| Formula | Symmetry | Case | experiment | Functional | Remark | Atomic volume [A^3/atom] |
|---|---|---|---|---|---|---|
| LuSc5Se4P4 | P-1 | - | - | PBEsol | - | 21.6 |
| Ir6InAl | P4/mmm | - | - | MACE-MPA-0 (machine-learned potential) | - | 15.1 |
| YbLa2O4I | P4/mmm | biaxial ε∥ = +3%, (001) plane | - | PBEsol | - | 19.5 |
| MgTiAg4 | Cmmm | -1.5% uniaxial strain along [100] | - | HSE12 | - | 17.1 |
| Ni5Ag3 | Fmmm | -2.4% uniaxial strain parallel to [100] | - | PET-OMat-S (machine-learned potential) | - | 13.2 |
| Ti2FeN | P63/mmc | - | - | PBEsol | - | 11.3 |
| Nb5Cr2 | R-3m | - | - | PBEsol | - | 15.7 |
| C14H6Mn2O6 | P-1 | under 1.5 GPa | C14H6Mn2O6 (P-1) at ambient pressure: volume = 12.14 Å³/atom (150 K, diffraction) | r²SCAN+rVV10 | - | 10.5 |
| Nb5Pd | Cmmm | - | - | optPBE-vdW | - | 17.7 |
| TiIrCoAl | F-43m | - | - | optPBE-vdW | - | 13.7 |
| CsCdSb | P63mc | - | - | PBEsol | - | 43.5 |
| WCd6 | Fm-3m | - | - | OFR2 | - | 21.0 |
| Ga7P2Bi2Sb3 | R3m | under 8 GPa | - | PET-MAD-S 1.6 (machine-learned potential) | - | 24.2 |
| HgBr2 | Cmc21 | - | volume = 32.73 Å³/atom (diffraction) | rev-vdW-DF2 | - | 32.6 |
| Sc3CoIn2 | P4/mmm | at 10 GPa | - | MACE-MPA-0 (machine-learned potential) | - | 18.2 |
| FeNi3 | I4/mmm | - | FeNi3 (Pm-3m): volume = 11.14 Å³/atom (diffraction) | HSE03 | - | 11.3 |
| CsNbO3 | R3m | - | CsNbO3 (P21/c): volume = 18.67 Å³/atom (diffraction) | vdW-DF-cx | - | 15.0 |
| AgCu4CoSn2 | Pmm2 | - | - | optPBE-vdW | - | 15.4 |
| MnInF6 | R-3m | - | - | PBEsol | doubtful | 11.8 |
| ZrRhGa | Pnma | - | - | SevenNet-l3i5 (machine-learned potential) | - | 17.5 |
| AlP2N3 | P-3m1 | - | - | r²SCAN+rVV10 | - | 12.1 |
| CaMn2O3 | Immm | - | - | PET-OMat-S (machine-learned potential) | - | 12.3 |
| Cs2ZnCl3F2 | Amm2 | +1% uniaxial strain along [010] | - | PET-OMAD-S (machine-learned potential) | - | 26.7 |
| Ta2VCo3 | P63/mmc | - | - | PBEsol | - | 12.8 |
| NiRuAl3 | I4mm | - | - | r²SCAN | - | 13.0 |
| Ba3PtPd8 | R-3m | - | - | PET-OMAD-S (machine-learned potential) | - | 19.7 |
| CoRuBr6 | C2/m | - | - | rev-vdW-DF2 | doubtful | 25.2 |
| ScZnGa | P-62m | - | - | PET-OMat-S (machine-learned potential) | - | 17.7 |
| InAl3As2P2 | P3m1 | -1% uniaxial strain parallel to [11-20] | - | PBEsol | - | 22.8 |
| Sr3Mg2P4 | C2/m | - | - | vdW-DF2 | - | 25.8 |
| alpha-Mg2V2O7 | P21/c | - | volume = 11.74 Å³/atom (diffraction) | r²SCAN+D3(BJ)-ATM | - | 11.6 |
| orthorhombic tridymite (SiO2) | C2221 | biaxial ε∥ = +2.4%, (010) plane | unstrained SiO2 (C2221): volume = 15.08 Å³/atom (diffraction) | non-SCC DFTB (tight binding) | - | 14.5 |